Crystal	Symmetry	System	experiment	Method	Remark	Highest Γ-point phonon frequency [cm^-1]
TaMoNiPt intermetallic	Pmmm	-	-	HSE06	without LO-TO splitting	233
HgBiOTe	Cmme	at 1.5 GPa	-	PBEsol	without LO-TO splitting	364
scandium zinc indium oxide (ScZn₃InO₆)	R3m	at 8 GPa	-	r2SCAN	without LO-TO splitting	724
cesium magnesium hydride (Cs₂MgH₄)	I4/mmm	-1.6% uniaxial strain along [100]	-	PBEsol	without LO-TO splitting	1027
Au₄BC	P4/mmm	-	-	HSE06	without LO-TO splitting	235
3R-NbS2	R3m	+1.5% shear strain between [11-20] and [1-100]	unstrained NbS2 (3-layer polytype, R3m): highest zone-centre phonon = 450 cm⁻¹ (Raman spectroscopy)	HSE06+D3(BJ)	without LO-TO splitting	412
NaPSSe2	Immm	-	-	PBEsol	without LO-TO splitting	513
In3GaPSb3	R3m	at 0.5 GPa	-	PET-OMat-S (machine-learned potential)	without LO-TO splitting	289